DFT results

Within HSE06, K4NbSe4F [P-43m] is found to have a calculated least direct gap of 3.17 eV.
Within HSE06, LaBi3O4S2 [Amm2] is found to have a calculated least direct gap of 2.85 eV.
scheelite-type NaIO4 was studied in HSE06, where its calculated least direct gap equals 3.69 eV.
Within HSE06, RbIrSeS [P3m1] is found to have a calculated least direct gap of 2.36 eV.
Within PBE0, Li3NbO4 [C2] is found to have a calculated least direct gap of 5.39 eV and a density of 4.03 g/cm³.
Measurements on Ag4SeS (aguilarite, P21/c) find a density of 7.586 g/cm³ (specific gravity of mineral). Within HSE06, Ag4SeS [P2_1/m] is found to have a calculated least direct gap of 1.77 eV, a density of 6.40 g/cm³ and an energy above competing phases of -2 meV/atom.
In the lab, K4Hf3Se14 (C2/c) shows a band gap of 2.02 eV (optical). Within HSE06, K4Hf3Se14 [C2/c] is found to have a calculated least direct gap of 2.30 eV.
Rb2PdSe2 [Immm] was studied in HSE06, where its calculated least direct gap equals 2.48 eV.
Li2AuI3 [P-42m] was studied in HSE06, where its calculated least direct gap equals 3.35 eV and its calculated band gap with spin-orbit coupling equals 2.94 eV.
Li2PbGeS4 [I-42m] was studied in HSE06, where its calculated least direct gap equals 3.09 eV.
Within r2SCAN+rVV10, K3(PF6)2I [R-3c] is found to have a calculated least direct gap of 4.91 eV.
Rb2Br3ClF2 [I4mm] was studied in HSE06, where its calculated least direct gap equals 3.22 eV.